Computed values

We ran MACE-MPA-0 (machine-learned potential) on Tl3VSe3S (R3m) and found that its bulk modulus is 24 GPa.
When Ni3Cu2Al5 (P4/mmm) is calculated with PBE, the bulk modulus is 143 GPa.
When NaLiBa2Pd2H6 (P-3m1) is calculated with PBE, the bulk modulus is 36 GPa.
We ran MACE-MPA-0 (machine-learned potential) on Cr2TaNbO8 (C222) and found that its bulk modulus is 173 GPa. In the lab, Cr2TaNbO8 (alloy, P42/mnm) shows a bulk modulus of 175 GPa (impulse excitation).
We ran PBE on In4AlGaN6 (Cm) and found that its bulk modulus is 138 GPa.
We ran PBEsol on HfZrCu (I4mm) and found that its bulk modulus is 124 GPa.
We ran PBE on rock-salt BaO (Fm-3m) and found that its bulk modulus is 69 GPa. As measured, it has a bulk modulus of 66.2 GPa (halite, isothermal).
When Al3Ga5Te2Se2S4 (P1) is calculated with SevenNet-l3i5 (machine-learned potential), the bulk modulus is 28 GPa.
When In4P2AsSb (Pmm2) is calculated with PET-OMat-S (machine-learned potential), the bulk modulus is 48 GPa.
We ran PBEsol on V2TaMoC4 (C2/m) and found that its bulk modulus is 330 GPa.
We ran EAM (force field) on Ti2AgCu (P4mm) (remark: doubtful: it relaxed to a cell whose proportions differ from the given one's by over 8%) and found that its bulk modulus is 97 GPa.
When Sn3Ge3P8 (P-6) is calculated with MACE-MPA-0 (machine-learned potential), the bulk modulus is 28 GPa.
When CsCl-type YCu is calculated with PBE, the bulk modulus is 70 GPa. Measurements on YCu (Pm-3m) find a bulk modulus of 70.5 GPa (single crystal, from single-crystal elastic constants).
When In5Sb3 (I4/mmm) is calculated with PET-OMAD-S (machine-learned potential), the bulk modulus is 47 GPa.
When V4Fe4BiSb3 (P-43m) is calculated with r²SCAN, the bulk modulus is 169 GPa.
We ran PBEsol on GaAlPSb (P3m1) and found that its bulk modulus is 62 GPa.
When CsSrBr2Cl (Pm) is calculated with PET-MAD-S 1.6 (machine-learned potential), the bulk modulus is 17 GPa.
When ZnCd3O4 (P-43m) is calculated with SevenNet-l3i5 (machine-learned potential), the bulk modulus is 107 GPa.
When cubic HgTe (F-43m) is calculated with PBEsol+D3(BJ), the bulk modulus is 48 GPa. When it is measured, the bulk modulus is 42.3 GPa (zincblende).
When Zn2CdHg3Te6 (Cm) is calculated with Stillinger-Weber (force field), the bulk modulus is 46 GPa.
We ran PET-MAD-S 1.6 (machine-learned potential) on B4N3P (P3m1) and found that its bulk modulus is 280 GPa.
We ran MACE-MPA-0 (machine-learned potential) on Ni3In2Sb2 (Cm) and found that its bulk modulus is 88 GPa.
When WMoS2Se2 (Pm) is calculated with PBE+D3(BJ), the bulk modulus is 61 GPa.
When CdZn3O4 (Cm) is calculated with PBEsol, the bulk modulus is 133 GPa.
When CdZnNbVO7 (P1) is calculated with PBE, the bulk modulus is 77 GPa.
When In3GaSb4 (Amm2) is calculated with MACE-MPA-0 (machine-learned potential), the bulk modulus is 43 GPa.
When Gd2LuScO6 (P21/c) is calculated with SevenNet-l3i5 (machine-learned potential), the bulk modulus is 152 GPa.
We ran PET-OMat-S (machine-learned potential) on Pt2GeSi (P21/m) and found that its bulk modulus is 154 GPa.
We ran PET-OMat-S+D3(BJ) (machine-learned potential) on Hg4Te3Se (P-43m) and found that its bulk modulus is 39 GPa.
We ran MACE-MPA-0 (machine-learned potential) on RuFeCoSi (F-43m) and found that its bulk modulus is 241 GPa.
We ran SevenNet-0 (machine-learned potential) on Mg2Zn2SiGeO8 (Imm2) and found that its bulk modulus is 172 GPa.
We ran SevenNet-0 (machine-learned potential) on Lu5Sc3Te (P-62m) and found that its bulk modulus is 57 GPa.